Calculated properties

When NaBeCl3 in P-1 is calculated with r²SCAN0, the calculated lowest direct bandgap is 8.19 eV, the mass per unit volume is 1.92 g cm⁻³ and the energy above the convex hull of competing phases is 22 meV atom⁻¹. We ran the Hubbard-I limit (on PBEsol, with multiplets scaled to measurement) on Sm2Mg3Os in P4/mmm and found that its Hubbard-I f-ion valence is 3 and its Hubbard-I charge-transfer energy ΔCT (filled bands → f shell) is 1.3 eV. We ran r2SCAN meta-GGA on BaCuSi2O6 (Chinese purple) in Fmmm and found that its ΔHf is -2.56 eV per atom. We ran r2SCAN meta-GGA on Heusler Fe2VGa (non-spin-polarized) and found that its calculated lowest direct bandgap is 0.49 eV. We ran r2SCAN meta-GGA on PbMo2O7 in Cmc21 and found that its volume per atom is 13.1 Å^3/atom. When Ba2TaAg3P4 in P42/nnm is calculated with r2SCAN meta-GGA, the volume per atom is 23.3 Å^3/atom. When Li2MnCl4 in Imma is calculated with r²SCAN+U, the mass per unit volume is 2.43 g cm⁻³ and the energy above the convex hull of competing phases is -5 meV atom⁻¹. When Gd2Zr2N3 in C2/m is calculated with r2SCAN meta-GGA, the maximum on-site magnetic moment is 6.96 Bohr magnetons, the Js is 0.00 T, the magnitude of the spin polarisation P at the Fermi energy is 0.0 % and the energy change from FM to the most stable non-FM ordering is -32 meV per magnetic atom. We ran r2SCAN meta-GGA on V2O3 (divanadium trioxide) in Ibca and found that its mass per unit volume is 4.84 g cm⁻³, its energy above the convex hull of competing phases is 21 meV atom⁻¹, its E_coh per atom is 6.19 eV per atom and its DOS(EF) is 0.31 per eV per atom. Measurements on V2O3 (R-3c) find a cohesive energy of 6.2 eV per atom (heat of atomization of crystalline solid). Measurements on V2O3 (karelianite, R-3c) find a density of 5.0216 g/cm³ (X-ray density). When HfTi2N3Cl3 in Pmmn is calculated with HSE06 hybrid DFT, the calculated lowest direct bandgap is 1.97 eV. When SrBiF7 in C2/c is calculated with r2SCAN meta-GGA, the ΔHf is -2.78 eV per atom. We ran r²SCAN+rVV10 on LaAuO in R-3m and found that its calculated E_gap is 1.15 eV. We ran r2SCAN meta-GGA on ScTiFe3Si in P63mc and found that its mass per unit volume is 5.86 g cm⁻³, its E_coh per atom is 5.00 eV per atom and its DOS(EF) is 0.489 per eV per atom. When C15 LaOs2 in Fd-3m is calculated with DFT (PBE), the volume per atom is 19.4 Å^3/atom. When LaOs2 (Fd-3m) is measured, the volume is 19.29 Å³/atom (diffraction). When CsPd2As2 in I4/mmm is calculated with r2SCAN meta-GGA, the ΔHf is -0.51 eV per atom. We ran r2SCAN meta-GGA on Na7Mn2Cl8F3 in R-3m and found that its mass per unit volume is 2.49 g cm⁻³, its energy above the convex hull of competing phases is 55 meV atom⁻¹ and its E_coh per atom is 3.54 eV per atom.